DFT results

formula & space group & case & theory & remark & result & measured \\
\hline
yttrium sulfide (Y$_2$S$_3$) & P$\bar{3}$m1, No. 164 & - & HSE06+D3(BJ) & - & calculated E$_g$ 2.59 eV & Y2S3 (monoclinic, P21/m): band gap 2.58 eV \\
Ca$_2$Ir$_2$ZnSi & P4mm, No. 99 & - & GGA-PBEsol & without LO-TO splitting & ω$_{max}$(Γ) 363 cm^-1 & - \\
Ag$_2$BiGaO$_4$ & P$\bar{3}$m1, No. 164 & - & HSE & - & calculated E$_g$ 1.49 eV & - \\
AgAl3 & C2/c & on the lattice of CuAl3 & HISS & - & D(E) averaged from about 0.2 eV below to about 0.2 eV above E$_F$ 0.262 states/eV per atom & - \\
SrCa$_2$CuN & P4/mmm, No. 123 & - & GGA-PBEsol & - & elastic modulus C$_{33}$ 87.53 GPa; elastic modulus C$_{44}$ 22.38 GPa; Drude ħω_p (rms average over x, y and z) 3.219 eV; Drude plasma frequency for light polarized in the basal plane 3.226 eV; intraband plasma energy for polarisation parallel to the c axis 3.206 eV; orientation-averaged ρλ product 21.66 10⁻¹⁶ Ω m² & - \\
MnNiPtAl & F$\bar{4}$3m, No. 216 & - & DFT-LDA & - & magnetic moment per atom 1.00 μ_B/atom & - \\
rutile SnO2 & P42/mnm & at 4.5 GPa & MACE-MPA-0 (machine-learned potential) & - & cell volume per atom 12.2 Å^3/atom & SnO2 (P42/mnm) at ambient pressure: volume 11.97 Å³/atom (diffraction) \\
AsP$_5$ & Cm, No. 8 & - & DFT-LDA & doubtful: it relaxed to a cell whose proportions differ from the given one's by over 8% & formation energy per atom 0.04 eV/atom & - \\